Computed values

With SG4, we obtain for CaYCu2Ge2 (space group P-3m1, #164) a density of states within about 0.2 eV of the Fermi energy of 0.537 states/eV per atom, a shear modulus (VRH average) of 50.80 GPa, a modulus of elasticity (Hill average) of 124.4 GPa, a C11 of 180.9 GPa, a C12 of 40.24 GPa and a C13 of 49.75 GPa. Calculations on dicobalt nitride (space group Pnnm, #58) (+5.4% shear strain between [001] and [100]) with LDA yield a theoretical VBM–CBM gap of 0.00 eV. Calculations on cadmium sulfide (space group R3m, #160) (+1.5% biaxial strain in the (0001) plane) with MACE-MPA-0 (machine-learned potential) yield an E(ε) − E(0) of 3.156 meV/atom and a mean in-plane normal stress in the tension-positive convention of 1.267 GPa. Calculations on Pb7S2Se3Te2 (space group R3m, #160) with LDA yield a CBM effective mass of 0.45 m₀. With PBEsol, we obtain for ordered Hf0.5Zr1.5Pd (space group P4mm, #99) (remark: without LO-TO splitting) a highest optical phonon frequency at Γ of 223 cm^-1. With r2SCAN, we obtain for V4CP2N (space group P-3m1) a resistivity ρ at 300 K of 39.8 μΩ cm. With r2SCAN, we obtain for Ba2Ag (space group I4/mcm, #140) a ρλ figure of merit for c-axis transport of 17.70 10⁻¹⁶ Ω m². Calculations on MgTiAu2 (space group P63/mmc) with PBEsol yield a bulk modulus of 125 GPa. With r2SCAN, we obtain for CdB2GeO6 (space group R-3, #148) a softest optical mode frequency at q = 0 (negative if unstable) of 142.1 cm^-1, a mean clamped-ion dielectric constant of 3.410, an isotropically averaged refractive index n(λ → ∞) of 1.847 and a signed birefringence (nε − nω) of -0.113. With EAM (force field), we obtain for TaPt (space group P4/nmm, #129) (-3% biaxial strain in the (100) plane) an atomic volume of 16.9 Å³/atom. Calculations on MgCd3HgSeTe4 (space group Cm, #8) with PET-OMAD-S (machine-learned potential) yield an atomic volume of 32.9 Å³/atom. Calculations on Ca3Cu2Zn2P4 (space group P-3m1) with HISS yield a theoretical VBM–CBM gap of 1.02 eV. Calculations on KNa2InCl6 (space group R-3) with r2SCAN yield a softest optical mode frequency at q = 0 (negative if unstable) of 65.82 cm^-1, a mean clamped-ion dielectric constant of 2.510, an isotropically averaged refractive index n(λ → ∞) of 1.584 and a signed birefringence (nε − nω) of 0.033. Calculations on fcc Ir (space group Fm-3m) (+1.6% biaxial strain in the (111) plane, other dimensions held) with r2SCAN yield a product of resistivity and electron mean free path in the ab plane of 3.772 10⁻¹⁶ Ω m², a ρλ figure of merit for c-axis transport of 3.894 10⁻¹⁶ Ω m², an E(ε) − E(0) of 19.91 meV/atom and a mean in-plane normal stress in the tension-positive convention of 13.35 GPa. With AM05, we obtain for TaCu2Al (space group P4/mmm, #123) (remark: doubtful) a density of states within about 0.2 eV of the Fermi energy of 0.480 states/eV per atom and an average band velocity magnitude at EF of 5.974 10⁵ m/s. With PBEsol, we obtain for Sn2Si3C3 (space group Pm, #6) (+0.5% biaxial strain in the (100) plane) a softest optical mode frequency at q = 0 (negative if unstable) of 75.53 cm^-1. Calculations on Ga4In2PSb5 (space group P3m1, #156) (-2.4% biaxial strain in the (11-20) plane) with PBEsol yield an atomic volume of 28.2 Å³/atom. With PBEsol+DMFT, we obtain for V5Al (space group Cmmm, #65) a largest paramagnetic-state d-shell local moment at long times of 0.398 μ_B, a max. d-shell μ_inst of 1.958 μ_B and a quasiparticle mass renormalisation of 1.331. Calculations on LiAg3TiSe3S (space group R3m, #160) with PBEsol (remark: doubtful: the cell and its end members may not have kept one structure) yield an enthalpy of mixing ΔH_mix from the P-43m end members LiAg3TiSe4 and LiAg3TiS4 of -1.113 meV/atom. With mBEEF, we obtain for SiO2 (space group Cc) (+1.6% biaxial strain in the (010) plane, other dimensions held) a theoretical VBM–CBM gap of 6.08 eV. When unstrained SiO2 (quartz, P3121) is measured, the band gap is 9.0 eV (approximate). Calculations on MoN2 (space group P-6m2) (+0.75% biaxial strain in the (0001) plane) with PBEsol+DMFT yield a largest paramagnetic-state d-shell local moment at long times of 0.000 μ_B and a max. d-shell μ_inst of 1.668 μ_B. With r2SCAN+rVV10, we obtain for Sr2P2O2S3 (space group C2/m, #12) an E_form of -1.70 eV atom⁻¹. Calculations on γ-GaSe (space group R3m) (+1.6% uniaxial strain along [1-100]) with PBEsol+D3 yield a theoretical smallest valence-to-conduction band gap at the same k-point of 0.791 eV. In the lab, unstrained GaSe (R3m) shows a band gap of 2.0 eV. Calculations on Zr2FeHg (space group P4/mmm, #123) with PBEsol yield an aggregate compressional wave velocity VP of 3.925 km/s, a vt (polycrystal) of 1.508 km/s and a Debye temperature from elastic wave velocities of 193.5 K.